DFT results

| Compound | Space group | System | Theory | Remark | Result | experiment |
|---|---|---|---|---|---|---|
| Mg6InAl | P4/mmm | - | PET-MAD-S 1.6 (machine-learned potential) | - | Voigt–Reuss–Hill shear modulus 25.31 GPa; VRH Young's modulus 63.71 GPa; C11 70.74 GPa; C12 30.37 GPa; C13 30.10 GPa; C33 73.23 GPa | - |
| BaCu₂In | R-3m | - | r²SCAN | - | ΔH_f -0.20 eV/atom | - |
| Ca4LaSe5 | I4/mmm | neutral Se vacancy (next to 2 Ca and 4 La), 30-atom cell | r²SCAN | - | mean outward displacement of first-shell atoms from the defect site -0.007 Å; greatest distance moved by any host atom 0.016 Å | - |
| Cs₂ZrCl₄Br₂(110) surface | C2/m | film 12.7 angstroms in thickness | GGA-PBEsol | - | ionization potential 6.02 eV | - |
| In₃Al₃P₂Sb₄ | P1 | neutral P monovacancy (next to 3 Al and 1 In), relative to the pure elements, supercell of 24 atoms | HSE | doubtful: it includes the strain energy of another functional's geometry | E_form 3.29 eV | - |
| VNbO₄(001) surface | I4₁/a | film 7.6 angstroms in thickness | WC | - | calculated E_g 0.00 eV | - |
| Cr₂TiNbN₄ | P1 | N-site C (site 5 of 8), 1 in every 16 substituted | PBEsol+DMFT | - | largest long-lived d-shell local moment in the paramagnetic state 2.558 μB; maximum short-time (τ = 0) d-shell moment 2.858 μB | - |
| Ti₂VSi₆ | C222 | - | SevenNet-0 (machine-learned potential) | - | ΔH_f -0.56 eV/atom | - |
| CoPd | - | (0001) film, about 8 Å thick ({111} on the underlying cubic axes), with Pt for the outermost Pd | r²SCAN | - | magnetic moment 1.15 μ_B/atom | - |
| SnGe | P6₃/mmc | - | HSE | - | calculated E_g 0.00 eV | - |
| ZrS₂I₂ | P-1 | - | r²SCAN+D3(BJ) | - | V/N 30.9 Å³/atom | - |
| AgCuFe₂O₄ | P-6m2 | Ag-site Au, 1 in every 4 substituted | BEEF-vdW | doubtful: the moment doesn't fit the electron count, so bands are partly filled on this k-mesh | calculated energy gap between occupied and unoccupied states 0.000 eV | - |
| WMo₂AlN₄ | P3m1 | neutral N monovacancy (next to 1 Mo and 3 W), relative to the pure elements, supercell of 32 atoms | GGA-PBEsol | - | E_form 1.24 eV | - |
| huanzalaite (magnesium tungstate) | - | W-site Se, 1 in every 8 substituted | AK13 | - | calculated largest E_g near the Fermi energy 3.213 eV; calculated energy gap between occupied and unoccupied states 3.213 eV | undoped MgWO4 (wolframite, monoclinic, P2/c): band gap = 4.06 eV |
| rubidium chloride (RbCl) | R3m | Cl-site S (site 2 of 2), with 7.14% sulfur | LAK | doubtful: differences from other cells or methods may come from unequal k-meshes, smearings or other settings | largest local magnetic moment (spin contribution) 0.522 μB | - |
| NbCo₂Cu(110) surface | Fm-3m | film 10.2 angstroms in thickness | HSE | doubtful: it includes the strain energy of another functional's geometry | surface formation energy 2.80 J/m2 | - |
| Ti₈CN₄ | P-4m2 | Ti-site Nb (site 4 of 4), 1 in every 16 substituted | vdW-DF-C09 | doubtful: it includes the strain energy of another functional's geometry | substitution energy 0.73 eV | - |
| KHgC₃N₃S₃ | P2₁/m | C-site B (site 3 of 3), 1 in every 12 substituted | r²SCAN | - | total spin magnetic moment of the cell 1 μB; largest local magnetic moment (spin contribution) 0.356 μB | - |
| MnNi₅(10-10) surface | P-62m | film 11.1 angstroms in thickness | r²SCAN | - | magnetic moment 1.23 μ_B/atom | - |
| SrVZnF₆ | P312 | neutral Cu in an interstitial position, 27 atoms/cell | BLYP | - | total spin magnetic moment of the cell 8 μB; largest local magnetic moment (spin contribution) 2.576 μB | - |
| Sr₃Au₂ | R-3 | Au-site Ga, 1 in every 12 substituted | HSE | - | average DOS within approximately ±0.4 eV of the Fermi level 0.602 states/eV per atom | - |
| HfSn4S9Se | Cm | sheet, 2 layers | r²SCAN+D3(BJ)-ATM | - | orientationally averaged effective hole mass (harmonic average) 0.315 m₀ | - |
| half-Heusler TiPtGe | - | Ti-site Rh, 1 in every 8 substituted | GGA-PBEsol | - | substitution energy 3.83 eV | - |
| LiSn₂BiSe₄ | P2/m | neutral Bi on the Li site, relative to the pure elements, supercell of 32 atoms | GGA-PBEsol | - | E_form 2.10 eV | - |